crystal	symmetry	case	theory	result	measured
S	C2/m	-	rev-vdW-DF2	cell volume per atom 23.3 Å^3/atom	S (Fddd): volume = 25.76 Å³/atom (298 K, diffraction)
rhombohedral BaTiO<sub>3</sub>	-	-	LAK	calculated minimum direct energy gap 3.027 eV	BaTiO3 (tetragonal, P4mm): smallest direct gap = 3.13 eV (single crystal, 298 K, from k^2 extrapolation, optical absorption edge)
triclinic Li<sub>2</sub>Ba<sub>7</sub>Sn<sub>2</sub>P<sub>12</sub>O<sub>40</sub>	P-1	-	HSE06	calculated bandgap 5.47 eV	-
Cr6SnPb	Pm-3	-	PBEsol	cell volume per atom 13.6 Å^3/atom	-
cubic Rb<sub>2</sub>AgRuF<sub>6</sub>	Fm-3m	-	PBEsol	degree of spin polarisation around E<sub>F</sub> -99.98 %; largest atomic spin magnetic moment 0.815 μ_B	-
tetragonal TaZnGa<sub>2</sub>	P4/mmm	-	optB88-vdW	average DOS within approximately ±0.2 eV of the Fermi level 0.503 states/eV per atom	-
Pb2Lu2ZnW2O12	R-3	-	PBEsol	mass density 9.809 g/cm3; avg. NN distance r<sub>NN</sub> 2.023 angstrom; lattice constant a 5.557 angstrom; unit-cell parameter c 26.38 angstrom; average distance from the Lu site to its 9 nearest neighbors 2.443 angstrom	-
CoAg4Cu3	P3m1	+0.75% biaxial strain in the (10-10) plane	LDA	calculated bandgap 0.00 eV	-
HfSe2	R-3m	-	rev-vdW-DF2	elastic stiffness constant C<sub>33</sub> 35.15 GPa; elastic stiffness constant C<sub>44</sub> 3.75 GPa; ν (Hill average) 0.283	-
orthorhombic Li<sub>2</sub>UO<sub>4</sub>	Cmmm	-	MS-PBEl	calculated bandgap 2.07 eV	-
TiFe2Al	P4/mmm	-2.25% biaxial strain in the (100) plane	PET-OMat-S (machine-learned potential)	minimum optical phonon frequency ω<sub>min</sub> at the Γ point (imaginary modes negative) 198.6 1/cm	-
tetragonal WCuNi<sub>6</sub>	P4/mmm	-	r²SCAN	formation energy per atom -0.03 eV per atom	-
orthorhombic HfZrNi<sub>2</sub>Ge<sub>2</sub>	Pmn2<sub>1</sub>	-	r²SCAN	lattice constant a 3.862 angstrom; length of lattice vector b 6.522 angstrom; unit-cell parameter c 7.294 angstrom; mass density 9.625 g/cm3; avg. NN distance r<sub>NN</sub> 2.511 angstrom	-
InGaSSe	Pmn21	-2% biaxial strain in the (001) plane	HSE06@PBE	calculated minimum direct energy gap 2.361 eV	-
trigonal Hf<sub>3</sub>Co<sub>2</sub>NiSi<sub>3</sub>	P3m1	-	r²SCAN	average DOS within approximately ±0.2 eV of the Fermi level 0.254 states/eV per atom	-
trigonal CoNi<sub>3</sub>Cu<sub>2</sub>	P3m1	uniaxial strain ε = +2.4% along [11-20]	PBEsol	average DOS within approximately ±0.2 eV of the Fermi level 0.995 states/eV per atom; degree of spin polarisation around E<sub>F</sub> -62.75 %; largest atomic spin magnetic moment 1.676 μ_B; total energy per atom referenced to zero strain 4.445 meV/atom; σ<sub>uniaxial</sub> (tensile > 0) 5.314 GPa	-
MnNi2As	P4/mmm	-	MS-B86bl	average DOS within approximately ±0.4 eV of the Fermi level 0.536 states/eV per atom; degree of spin polarisation around E<sub>F</sub> -11.25 %; largest atomic spin magnetic moment 3.333 μ_B	-
Zr5TaGe4	P4/m	+1% biaxial strain in the (001) plane	GAM	cell volume per atom 18.9 Å^3/atom	-
NpPd2Ge2	I4/mmm	-	BEEF-vdW	net spin moment 0.83 Bohr magnetons per atom	-
tetragonal BaCoO<sub>2</sub>H	P4/mmm	-	LDA	average DOS within approximately ±0.2 eV of the Fermi level 0.657 states/eV per atom; degree of spin polarisation around E<sub>F</sub> -63.50 %; largest atomic spin magnetic moment 1.420 μ_B	-
trigonal Pb<sub>2</sub>CdZnO<sub>2</sub>S<sub>2</sub>	P3m1	-	rVV10	m<sub>e</sub>* 0.35 mₑ	-
tetragonal Zr<sub>4</sub>Ti<sub>4</sub>ZnAg<sub>3</sub>	I4mm	-	PBEsol	average DOS within approximately ±0.4 eV of the Fermi level 0.917 states/eV per atom	-
rhombohedral NbSnPtTe<sub>6</sub>	R3	-	rVV10	cell volume per atom 30.5 Å^3/atom	-
La4CuO7	C2/m	+1.6% uniaxial strain along [100]	r²SCAN	lattice constant a 13.56 angstrom; length of lattice vector b 4.022 angstrom; unit-cell parameter c 9.242 angstrom; mass density 6.660 g/cm3; avg. NN distance r<sub>NN</sub> 2.199 angstrom; shortest O–neighbor distance in the first coordination shell 1.916 angstrom	-